[r2SCAN meta-GGA] Mo2P2O(0001) surface in R-3m, 12.4 Å film: WF = 4.84 eV
[GGA-PBEsol] Si3GeSn2 in Imm2: formation energy from the elements = 0.12 eV per atom
[HSE06@PBE] GaAl4P5 in Imm2, (100) surface, 3.9 Å film: computed min. direct gap = 2.980 eV
[GGA-PBE] GaTe, neutral Te-on-Ga antisite (site 2 of 3) in a sheet, 36-atom cell, Te-rich (remark: doubtful: it includes the strain energy of another functional's geometry): energy of formation = 1.47 eV
[PBE+D3(BJ)] TaW2MoSe8 in Pmm2, neutral interstitial Ta, 24-atom cell: largest host-atom relaxation distance = 0.225 Å
[GGA-PBEsol] HfSiO4(010) surface in Cmmm, 9.8 Å film: electron affinity = 5.86 eV
[GGA-PBEsol] Cd2SnGeO6 in R3, Al substitutional on Ge, 1 in 4: a-axis lattice constant = 5.411 Å, lattice parameter c = 13.49 Å, ⟨d⟩ from the doped site to its 6 NNs = 1.930 Å, per-atom volume change ΔV/V0 = 0.014 %
[GGA-PBEsol] Mg2Zn3O5 in Cm, Au substitutional on Mg (site 2 of 2), 25% Au (remark: doubtful): total spin moment per cell = 0.278 Bohr magnetons, largest on-site spin moment = 0.089 Bohr magnetons
[SevenNet-0 (machine-learned potential)] Cd3Sb2P4 in P-43m: ω_max(Γ) of the simulation cell = 208.1 cm-1
[GGA-PBE] YLuO3 in R32, neutral O vacancy (site 1 of 2), 30-atom cell: average outward relaxation of the first-neighbor shell around the defect = 0.041 Å, largest host-atom relaxation distance = 0.073 Å
[GGA-PBE] LaMg2Al3 in P6/mmm, Zn substitutional on Mg, 1 in 12 (remark: doubtful: it includes the strain energy of another functional's geometry): energy of substitution = -0.34 eV
[WC] L10 FeNi in P4/mmm: net spin moment = 1.56 μ_B/atom [measured: FeNi (alloy, Fm-3m): saturation moment per atom 1.64 μB (magnetic induction)]